Measurements on UPSe (P4/nmm) find an ordered moment of 1.35 μB (for U, 4 K, neutron powder diffraction). Calculations on UPSe (space group P4/nmm) with PBEsol+SOC (remark: doubtful) yield a DOS near E_F (about ±0.2 eV) of 1.559 states/eV per atom, a largest local spin magnetic moment μ_spin of 1.456 μB and a largest absolute orbital contribution to an atom's magnetic moment of 1.972 μB.
Calculations on BaAg2VTeS2Se (space group P1) with GGA-PBEsol yield a magnetic moment per atom of 0.1 μB per atom.
With PBEsol+DMFT, we obtain for Fe6NiPtN2 (space group I4/mmm) a highest long-lived on-site d-electron moment in the paramagnetic (PM) phase of 1.907 μB, a max. d-shell μ_inst of 2.440 μB and a quasiparticle mass renormalisation of 4.295.
With GGA-PBEsol, we obtain for AgNa2Cl3 (space group P-3m1) a lowest optical-branch frequency at the BZ center (negative for an imaginary mode) of 66.33 cm^-1, a ⟨ε_∞⟩ of 3.208, a polarization-averaged long-wavelength refractive index of 1.791 and a signed birefringence (n_ε − n_ω) of -0.070.
With AM05, we obtain for Sb4Ta2O11 (space group P-1) a calculated E_gap of 2.6 eV.
With PET-OMat-S (machine-learned potential), we obtain for Pb4CdS3Se2 (space group I4/mmm) (+2.4% uniaxial strain along [001], other dimensions held) an E_strained − E_unstrained of 3.195 meV/atom and a uniaxial tensile stress (negative in compression) of 1.360 GPa.
Calculations on PbSnHgTe3 (space group Imm2) with v2-sregTM yield a DOS near E_F (about ±0.2 eV) of 0.347 states/eV per atom.
Calculations on HgCoC4N4Se4 (space group I-4) (+1.6% biaxial strain in the (001) plane, other dimensions held) with LDA yield a largest local spin magnetic moment μ_spin of 2.377 μB.
With PET-OMat-S (machine-learned potential), we obtain for La4SnPbO10 (space group P2/m) (+4.5% uniaxial strain along [010], other dimensions held) an E_strained − E_unstrained of 22.80 meV/atom and a uniaxial tensile stress (negative in compression) of 10.98 GPa.
Calculations on CdI2-type HfSe2 (+3% uniaxial strain parallel to [1-100]) with r2SCAN+D3(BJ) yield an effective mass of electrons of 0.48 m_e.
With PET-OMat-S (machine-learned potential), we obtain for CaZn (space group Cmcm) (+2.4% shear strain between [100] and [010]) an E_strained − E_unstrained of 0.847 meV/atom and a shear stress of 0.424 GPa.
With PET-OMat-S (machine-learned potential), we obtain for CeFe2Zn3 (space group P6/mmm) an enthalpy of formation of -0.1 eV atom⁻¹.
Calculations on AgNi2AsO6 (space group R3) (spins ferromagnetic) with MS-B86bl yield a magnetic moment per atom of 0.2 μB per atom.
With rev-vdW-DF2, we obtain for Ti5Ag3Ga2 (space group P3m1) a DOS near E_F (about ±0.2 eV) of 0.840 states/eV per atom, a near-E_F spin polarization of -10.17 % and a largest local spin magnetic moment μ_spin of 0.307 μB.
In the lab, Al0.40In0.60N (alloy, P63mc) shows an optical gap of 2.3 eV (film, 298 K, apparent gap, high residual carrier concentration, optical transmittance). With GW (G0W0@HSE06), we obtain for In3Al2N5 (space group C2/m) a calculated E_gap of 2.5 eV.
With HSE06, we obtain for Zr4AlIn (space group Pmmn) a calculated E_gap of 0.0 eV.